Simulation summary

[PBEsol] Cr3Si-type Mo3Si: lattice constant a = 4.865 Å, density = 9.115 g/cm³, mean distance to the nearest neighbour = 2.504 Å, shortest distance from Mo to its first shell of neighbours = 2.432 Å, longest distance from Mo to its first shell of neighbours = 2.979 Å [experiment: a = 4.893 Å (diffraction), density = 8.97 g/cm³ (cubic, theoretical density)]
[LDA] Ca2TaPbO6 (P4/mmm), at 2.5 GPa: lattice constant a = 5.878 Å, lattice constant c = 4.066 Å, density = 6.671 g/cm³, mean distance to the nearest neighbour = 2.156 Å, mean distance from the Pb site to its 6 nearest neighbours = 2.163 Å
[rev-vdW-DF2] MoWS2Se2 (P-6m2): lattice constant a = 3.232 Å, lattice constant c = 12.76 Å, density = 7.221 g/cm³, mean distance to the nearest neighbour = 2.477 Å, shortest distance from S to its first shell of neighbours = 2.431 Å, longest distance from S to its first shell of neighbours = 2.431 Å
[PBE] monoclinic Na2CO3, -1.5% biaxial strain parallel to (001): lattice constant a = 8.824 Å, lattice constant b = 5.260 Å, lattice constant c = 6.238 Å, density = 2.486 g/cm³, mean distance to the nearest neighbour = 1.681 Å, shortest distance from O to its first shell of neighbours = 1.300 Å [experiment: Na2CO3 (C2/m): a = 8.92, b = 5.245, c = 6.05 Å (single crystal, 295 K, single-crystal X-ray diffraction, on the paper's own axes); unstrained Na2CO3 (C2/m): density = 2510 kg/m³ (323 to 373 K)]
[PBEsol] zirconium titanium palladium silicide ZrTi2PdSi4 (Pm), +1% biaxial strain parallel to (010): lattice constant a = 5.111 Å, lattice constant b = 3.677 Å, lattice constant c = 6.559 Å, density = 5.469 g/cm³, mean distance to the nearest neighbour = 2.495 Å, shortest distance from Pd to its first shell of neighbours = 2.455 Å
[PBE+D3(BJ)] 1T-HfS2 (P-3m1), +1.6% biaxial strain parallel to (0001): lattice constant a = 3.656 Å, lattice constant c = 5.719 Å, density = 6.087 g/cm³, mean distance to the nearest neighbour = 2.548 Å, shortest distance from Hf to its first shell of neighbours = 2.548 Å, longest distance from Hf to its first shell of neighbours = 2.548 Å [experiment: unstrained HfS2 (C6, P-3m1): a = 3.622, c = 5.88 Å; unstrained HfS2 (P-3m1): density = 6.03 g/cm³]
[PBEsol] Hf2PbSiO8 (P3m1), at a pressure of 8 GPa: lattice constant a = 5.821 Å, lattice constant c = 10.08 Å, density = 4.044 g/cm³, mean distance to the nearest neighbour = 1.756 Å, mean distance from the Pb site to its 4 nearest neighbours = 1.950 Å
[PBEsol] hafnium zirconium tin sulfide HfZr2SnS8 (I-4): lattice constant a = 6.154 Å, lattice constant c = 12.85 Å, density = 5.024 g/cm³, mean distance to the nearest neighbour = 2.480 Å, shortest distance from Sn to its first shell of neighbours = 2.419 Å, longest distance from Sn to its first shell of neighbours = 2.419 Å